DFT results

1. Cu2TiS3 (Cc), on the lattice of Cu2SnS3: WC calculated E$_{g}$ 0.6 eV
2. fcc Ru, (111)-plane biaxial strain: -0.5%: EAM (force field) cell volume per atom 14 Å^3/atom; vs measured: unstrained Ru (P63/mmc): volume 13.55 Å³/atom (diffraction)
3. tetragonal C$_{2}$HgN$_{2}$ (I-42d): r2SCAN+D3(BJ) hole effective mass (harmonic mean over directions) 2.281 m₀
4. orthorhombic Fe$_{2}$Ni$_{5}$Pd$_{5}$ (Pmmm), Pmmm-type order, 33% pairs of dissimilar atoms: PET-OMat-S (machine-learned potential) E$_{form}$ 0.0 eV atom⁻¹
5. tetragonal ordered Sr$_{0.2}$Ca$_{0.8}$Ag (P4/mmm): optB88-vdW electronic DOS in a window of about ±0.2 eV centered on the Fermi energy 0.705 states/eV per atom
6. rhombohedral Ag$_{2}$SnCl$_{6}$ (R-3), (0001)-plane biaxial strain: -2%: rev-vdW-DF2 (remark: doubtful) hole effective mass (harmonic mean over directions) 1.800 m₀
7. Sr2BiNbO6 (C2/m): WC E$_{form}$ -2.6 eV atom⁻¹
8. cubic BaCaSnBiO$_{6}$ (F-43m), at 12 gigapascals: HSE06 electronic DOS in a window of about ±0.2 eV centered on the Fermi energy 0.090 states/eV per atom